Computed values

perovskite magnesium metagermanate in Pnma, #62, biaxially strained by +0.5% in the (001) plane
functional: LAK
electron band mass: 0.40 m0

ordered W0.25Mo0.75S2 in Pmm2, #25
functional: optB86b-vdW
remark: doubtful
electron band mass: 0.74 m0

bismuth tellurochloride in P63mc, #186
functional: r²SCAN+D3(BJ)
electron band mass: 0.22 m0
experimental value: BiTeCl (P63mc): electron mass 0.2 m_e (doped, in the basal plane, Shubnikov-de Haas oscillations)

Cu2FeSiTe4 in Fmm2, #42
functional: PBE+U
electron band mass: 0.46 m0

LaYAl2O6 in R32, #155, +3.6% [11-20] uniaxial strain, lateral dimensions fixed
functional: r²SCAN+D3(BJ)
remark: doubtful: the cells may differ in a second way, such as a distortion that only some of them made, so their differences needn't come from the stated change
electron band mass: 1.12 m0

ordered Ge1.5Si1.5N4 in P31c, #159
functional: r2SCAN
electron band mass: 0.37 m0

baddeleyite-type TiO2 in P21/c, at 16 GPa
functional: PBEsol
electron band mass: 1.40 m0
experimental value: TiO2 (anatase, I41/amd) at ambient pressure: electron mass 1 m_e (approximate)

ordered In0.5Ga0.5AlO3 in R3, #146
functional: PBEsol
electron band mass: 0.29 m0

Ca4PdO6 in R-3c, -3.6% biaxial strain in the (0001) plane, other dimensions held
functional: r2SCAN
electron band mass: 1.66 m0

MgY2Te4 in P-6m2, #187, biaxially strained by -1% in the (0001) plane
functional: r2SCAN
electron band mass: 0.94 m0

YLuAl2O6 in P-3m1, #164
functional: AM05
electron band mass: 0.38 m0

Si3CO8 in C2, +1.5% biaxial strain in the (001) plane
functional: PBEsol
electron band mass: 0.53 m0

Cs2SrZnBr6 in I4/m, #87
functional: PBE+D3
electron band mass: 0.33 m0

Al3P2As in P3m1, #156
functional: LDA
electron band mass: 0.32 m0

ordered AlAs0.5Sb0.5 in P-4m2, #115
functional: LDA (VWN)
electron band mass: 0.11 m0

K2CuBiBr6 in Fm-3m, #225
functional: GLLB-SC
electron band mass: 0.28 m0

ordered Mg0.375Zn0.625O in Imm2, #44
functional: LDA
electron band mass: 0.23 m0

Cs2Ca2Cl5Br in Cmmm
functional: LDA (VWN)
electron band mass: 0.36 m0

ordered Cd0.75Zn0.25S0.75Se0.25 in Pm, #6, +2.25% strain applied along the [010] axis
functional: r2SCAN
electron band mass: 0.15 m0

open-framework silicon (Si24) in Cmcm, #63, -1.2% strain applied along the [010] axis
functional: SCC-DFTB (tight binding)
electron band mass: 0.40 m0
experimental value: unstrained Si (Fd-3m): electron mass 0.26 mₑ (a conductivity mass)

InSc2BN4 in Cm, #8, biaxially strained by -0.75% in the (010) plane
functional: PBEsol
electron band mass: 0.19 m0

SrBi2O4, isolated sheet, under an in-plane biaxial strain of +1.5%
functional: PBE
electron band mass: 0.75 m0

HfTiO4 in P2/c, +1% uniaxial strain along [001], other dimensions held
functional: PBE
remark: doubtful: the differences between the cells may be largely numerical noise or rounding
electron band mass: 3.24 m0

Al2MoO6 in P-31m
functional: vdW-DF-C09
electron band mass: 1.66 m0

SiSnO4 in P-4m2
functional: PBEsol
electron band mass: 0.23 m0

potassium hexachlorostannate in Fm-3m, #225, +1.2% strain applied along the [110] axis
functional: PW91
electron band mass: 0.53 m0

BaSrZr2O6 in Amm2, +4.5% biaxial strain in the (001) plane, other dimensions held
functional: PBEsol
electron band mass: 0.59 m0

cassiterite (tin dioxide)
functional: PBE
electron band mass: 0.16 m0
experimental value: electron mass 0.3 m_e (density-of-states)

α-germanium selenide, +1.5% [001] uniaxial strain, lateral dimensions fixed
functional: r²SCAN+rVV10
electron band mass: 0.26 m0

lithium metathiogermanate in Cc, #9, +3.38% [001]/[010] shear strain
functional: PBE+D3(BJ)
remark: doubtful
electron band mass: 0.63 m0

CsPbCl2Br in P4/mmm, -3% uniaxial strain along [100], other dimensions held
functional: PBE
electron band mass: 0.22 m0

ordered ScIn0.5Ga0.5S3 in Cm, #8
functional: LDA
remark: doubtful
electron band mass: 0.51 m0